{"formula": "Ru2NiAl", "sg": "Fm-3m", "case": "-1% biaxial strain in the (001) plane", "xc": "optPBE-vdW", "density of states within about 0.2 eV of the Fermi energy [states/eV per atom]": 1.186, "average v_F [10⁵ m/s]": 2.641, "elastic strain energy [meV per atom]": 1.669, "mean in-plane normal stress in the tension-positive convention [GPa]": -1.927}
{"formula": "Hf2VB6", "sg": "P6/mmm", "xc": "WC", "mean atomic volume [Å3/atom]": 9.1}
{"formula": "ordered W₀.₅Mo₀.₅S₁.₂₅Te₀.₇₅", "sg": "P3m1, #156", "xc": "r2SCAN+D3(BJ)", "cell parameter a [Å]": 3.297, "lattice constant c [Å]": 25.97, "D_calc [g/cm3]": 7.490, "nearest-neighbor distance averaged over all atoms [Å]": 2.491}
{"formula": "Cu₅WSi₄ (copper tungsten silicide)", "sg": "P4/mmm, #123", "xc": "BLYP", "mean atomic volume [Å3/atom]": 14.5}
{"formula": "Sc₅SiS₄", "sg": "I4/m, #87", "xc": "PET-OMAD-S (machine-learned potential)", "bulk modulus K [GPa]": 98}
{"formula": "KAlSe2", "sg": "I4/mcm", "case": "-1.2% biaxial strain in the (001) plane", "xc": "PBEsol", "theoretical bandgap energy [eV]": 2.85}
{"formula": "PdGeF6", "sg": "R-3m", "xc": "PBEsol", "theoretical min. direct gap [eV]": 1.355}
{"formula": "Hg₂MgTe₃ (mercury magnesium telluride)", "sg": "I4/mmm, #139", "xc": "OFR2", "density of states within about 0.2 eV of the Fermi energy [states/eV per atom]": 0.385}
{"formula": "HgRbNO₃Cl₂", "sg": "P6₃/mmc, #194", "xc": "r²SCAN", "mean atomic volume [Å3/atom]": 20.6}
{"formula": "YVNi4", "sg": "F-43m", "xc": "r²SCAN", "remark": "not the ground state", "magnetic moment per atom [μB/atom]": 0.43}
{"formula": "Cr2C", "sg": "I4/mcm", "xc": "r²SCAN", "mean atomic volume [Å3/atom]": 8.9}
{"formula": "Mn2Fe5Pd3", "sg": "P2/m", "xc": "PBEsol", "remark": "doubtful", "mean atomic volume [Å3/atom]": 12.2}
{"formula": "PbSi₆C₃Ge₄", "sg": "R3m, #160", "xc": "HSE06", "theoretical bandgap energy [eV]": 0.00}
{"formula": "Ba₄TaNbO₉ (barium tantalum niobium oxide)", "sg": "P3c1, #158", "xc": "HSE06", "theoretical bandgap energy [eV]": 5.10}
{"formula": "Y₂La₄Si₃Se₃", "sg": "C2/m, #12", "xc": "PET-OMat-S (machine-learned potential)", "mean atomic volume [Å3/atom]": 28.0}
{"formula": "In₂Sc₂As₃F₃", "sg": "C2, #5", "xc": "evGW0@r2SCAN", "theoretical bandgap energy [eV]": 0.92}
{"formula": "Mg₄NiO₅ (magnesium nickel oxide)", "sg": "C2/m, #12", "case": "uud state", "xc": "PBEsol", "nearest-neighbor distance averaged over all atoms [Å]": 2.081}
{"formula": "MgY₂O₄ (magnesium yttrium oxide)", "sg": "Cmce, #64", "xc": "MACE-MPA-0 (machine-learned potential)", "mean atomic volume [Å3/atom]": 12.7}
{"formula": "SrCuSb (strontium copper antimonide)", "sg": "P6₃/mmc, #194", "case": "in the unit cell of CaCuSb", "xc": "HSE06", "theoretical min. direct gap [eV]": 1.128}
{"formula": "CoPtAgCu", "sg": "Pmm2", "xc": "SevenNet-0 (machine-learned potential)", "bulk modulus K [GPa]": 151}
{"formula": "ordered Hf₀.₅Ti₀.₅Ni₂Si₂", "sg": "Cmmm, #65", "xc": "PBEsol", "density of states within about 0.2 eV of the Fermi energy [states/eV per atom]": 0.710}
{"formula": "Ti5Pt", "sg": "C2/m", "xc": "r²SCAN", "lowest optical phonon frequency at Γ (imaginary shown as negative) [cm-1]": 63.16}
{"formula": "Zr₃InN₂ (zirconium indium nitride)", "sg": "P6₃/mmc, #194", "case": "pressure: 12 GPa", "xc": "PET-OMAD-S (machine-learned potential)", "mean atomic volume [Å3/atom]": 14.3}
{"formula": "rhombohedral CaUO₄", "xc": "r²SCAN", "D_calc [g/cm3]": 7.443, "nearest-neighbor distance averaged over all atoms [Å]": 2.151, "cell parameter a [Å]": 3.874, "avg. NN distance at the Ca site (8 neighbors) [Å]": 2.432, "experimental value": "density 7.45 g/cm³, a = 3.878, c = 17.564 Å"}